* rutile GeO2 (P42/mnm), Si substituting for Ge, 1 in 8: PBEsol theoretical largest gap near EF 1.889 eV, theoretical E_gap (HOMO-LUMO) 1.889 eV [lab value: undoped GeO2 (rutile, P42/mnm): band gap = 4.6 eV (single crystal, spectroscopic ellipsometry)]
* Ge5SiN8 (Pm), neutral N vacancy defect (Vac_N) (site 6 of 8), periodic cell with 28 atoms: LAK (remark: doubtful) theoretical largest gap near EF 1.002 eV
* Zn4CdO5 (Cm): PBE theoretical largest gap near EF 0.315 eV, theoretical E_gap (HOMO-LUMO) 0.315 eV
* GaAlInYO6 (R3), Sn atom occupying an In lattice site (Sn_In), 1/4 substitution: TPSS theoretical largest gap near EF 2.093 eV, theoretical E_gap (HOMO-LUMO) 0.000 eV
* ZrHfSi2O8 (I-4m2): LDA theoretical largest gap near EF 4.850 eV, theoretical E_gap (HOMO-LUMO) 4.850 eV
* VTiHf2O8 (P2/m): RPBE theoretical largest gap near EF 0.964 eV, theoretical E_gap (HOMO-LUMO) 0.104 eV
* Ga3In2N5 (C2), neutral N vacancy defect (Vac_N) (site 1 of 3), periodic cell with 30 atoms: MS2 theoretical largest gap near EF 1.560 eV, theoretical E_gap (HOMO-LUMO) 0.000 eV [lab value: Ga3In2N5 (alloy, P63mc): band gap = 2.05 eV (film, optical transmission)]
* 2H-tungsten diselenide, Cl atom occupying a Se lattice site (Cl_Se), 1/16 substitution: r2SCANh (remark: doubtful: the cell may not be fully relaxed) theoretical largest gap near EF 0.745 eV, net spin magnetic moment per cell 1 μB, largest local magnetic moment (spin contribution) 0.215 μB [lab value: undoped WSe2 (2H, P63/mmc): band gap = 1.2 eV]
* W4Se5Te3 (Pm): HSE06@PBE theoretical largest gap near EF 1.257 eV, theoretical E_gap (HOMO-LUMO) 1.257 eV
* Ga5InAs6 (P3m1): HSE06 theoretical largest gap near EF 0.878 eV, theoretical E_gap (HOMO-LUMO) 0.878 eV
* Al2Ga3InN6 (Cm), C atom occupying a N lattice site (C_N) (next to 3 Al and 1 Ga), 1/18 substitution: r2SCAN+D4 theoretical largest gap near EF 1.285 eV, theoretical E_gap (HOMO-LUMO) 0.177 eV
* HfZrO4 (Pc), neutral O vacancy (site 4 of 4), 24-atom cell: PBEsol theoretical largest gap near EF 2.281 eV, theoretical E_gap (HOMO-LUMO) 1.168 eV
* ZrO2 (zirconia) (P42/nmc), Nb atom occupying a Zr lattice site (Nb_Zr), 1/8 substitution: HSE03 theoretical largest gap near EF 3.307 eV, theoretical E_gap (HOMO-LUMO) 1.195 eV, net spin magnetic moment per cell 1 μB, largest local magnetic moment (spin contribution) 0.846 μB [lab value: undoped ZrO2 (tetragonal, P42/nmc): band gap = 5.8 eV]
* 8H-zinc sulfide: PBE0@PBE theoretical largest gap near EF 3.933 eV, theoretical E_gap (HOMO-LUMO) 3.933 eV [lab value: band gap = 3.83 eV (8H)]
* Ta2O5 (Pmmn): PBEsol theoretical largest gap near EF 2.208 eV, theoretical E_gap (HOMO-LUMO) 2.208 eV [lab value: Ta2O5 (phase not stated): band gap = 4.0 eV (n-type)]
* ZrHfGe2O8 (I-4), neutral Hf-on-Ge antisite (Hf_Ge) (site 2 of 2), periodic cell with 24 atoms: HSE06@PBE theoretical largest gap near EF 6.239 eV, theoretical E_gap (HOMO-LUMO) 6.239 eV